Calculated properties

Within r2SCAN, CaCu2Si2 [I4/mmm] is found to have an atomic volume of 16 Å^3/atom. As measured, CaCu2Si2 (I4/mmm) has a volume of 16.32 Å³/atom (diffraction).